DFT results

With DFT (r2SCAN), we obtain for NiPdGe$_2$ [Pmn2$_1$] (-4.5% biaxial strain in the (001) plane) an average volume per atom of 14.3 A^3/atom.
With DFT (PBE), we obtain for an isolated sheet of Mn$_2$Cl$_3$Br$_3$ an average nearest-neighbor distance ⟨d$_{NN}$⟩ of 2.450 Å, a height difference Δz between the highest and lowest atoms of 2.828 Å, an a-axis lattice constant of 6.404 Å and a mean distance between the manganese site and the 6 closest atoms of 2.471 Å.
Calculations on AlB$_5$P$_6$ [Cm] (-0.8% uniaxial strain along [100]) with GFN1-xTB (tight binding) yield an average volume per atom of 13.4 A^3/atom.
Calculations on TaWCN [Cm] with DFT-LDA yield a computed VBM–CBM gap of 0.00 eV.
With DFT (PBEsol), we obtain for V$_6$GeAl [Pm$\bar{3}$] a density ρ of 6.317 g/cm³, an average nearest-neighbor distance ⟨d$_{NN}$⟩ of 2.429 Å, an a-axis lattice constant of 4.741 Å and a mean distance between the aluminum site and the 12 closest atoms of 2.653 Å.
Calculations on In4PAs2Sb [R3m] (+1% biaxial strain in the (0001) plane) with DFT-LDA yield an average volume per atom of 28.8 A^3/atom.
With MACE-MPA-0 (machine-learned potential), we obtain for Pt$_4$S$_7$Te [R3m] (remark: without LO-TO splitting) an ω$_{max}$(Γ) of 329 cm⁻¹.
Calculations on Cs2SeBr6 [Fm-3m] (+0.5% biaxial strain in the (001) plane) with HSE06@PBE yield a computed direct gap E$_g$,dir of 2.871 eV.
With MACE-MPA-0+D3(BJ) (machine-learned potential), we obtain for HBr [I4mm] an average volume per atom of 25.4 A^3/atom. In the lab, HBr (Cmc21) shows a volume of 23.36 Å³/atom (diffraction).
Calculations on TiVO$_4$ [Pc] (+1.5% biaxial strain in the (001) plane) with PET-OMat-S (machine-learned potential) yield a strain-induced change in total energy of 4.230 meV/atom and a half-trace of the in-plane stress tensor (compression negative) of 4.248 GPa.
With EAM (force field), we obtain for Co$_5$Ag$_2$Cu [P3m1] an average volume per atom of 12.9 A^3/atom.
Calculations on Zn4S3Te [P3m1] with r²SCAN+D3(BJ) yield a G$_{VRH}$ of 32.54 GPa, a Young's modulus E in the Hill approximation of 84.75 GPa, an elastic tensor component C$_{11}$ of 117.4 GPa, an elastic tensor component C$_{12}$ of 51.64 GPa and an elastic tensor component C$_{13}$ of 40.52 GPa.
With DFT-LDA, we obtain for Lu$_2$GaScO$_6$ [P$\bar{6}$m2] (+4.5% shear strain between [11-20] and [1-100]) a harmonic average of the effective mass of holes over crystal directions of 1.417 m_0, a strain-induced change in total energy of 5.283 meV/atom and a shear stress component of 3.095 GPa.
With r²SCAN+SOC, we obtain for GeSi$_5$C$_6$ [P3m1] an average volume per atom of 10.6 A^3/atom.
With DFT (PBEsol), we obtain for FeAg$_3$ [Pm$\bar{3}$m] (remark: not the ground state) a net spin moment of 0.75 μ_B/atom.
With PBE+D3(BJ), we obtain for Na$_2$Ga$_2$Se$_3$Te [P3m1] (on the lattice of In2Ga2Se3Te) a mean density of states in a window of roughly ±0.2 eV centred on E$_F$ of 0.832 states/eV per atom.